rVV10 run on PdSnSe4 (space group P21/c) finished: V/N = 25.2 Å³ per atom
DFT (PBEsol) run on F1 O1 Pu1 (space group P4/nmm, tetragonal) finished: V/N = 14.4 Å³ per atom
r2SCAN meta-GGA run on SrMg2Ir4Si4 (space group I-42m), -2% uniaxial strain along [100] finished: V/N = 17.7 Å³ per atom
HSE06+D3 run on F (space group R-3m) (remark: doubtful: two programs disagree under rVV10) finished: V/N = 16.2 Å³ per atom
MS2 run on bcc Sn (space group Im-3m, cubic) finished: V/N = 25.7 Å³ per atom; vs lab value: Sn (I41/amd): volume 27.05 Å³/atom (diffraction)
r2SCAN meta-GGA run on Cr1 N4 Ti4 (space group I4/m, tetragonal), +3.6% biaxial strain parallel to (001) finished: V/N = 10.8 Å³ per atom
HSE06 hybrid DFT run on ZnSnAsP (space group I212121), +2.4% uniaxial strain along [100] finished: V/N = 24.2 Å³ per atom
r2SCAN meta-GGA run on Cs3Ag2I (space group P4/mmm), +1.5% uniaxial strain along [100] finished: V/N = 46.4 Å³ per atom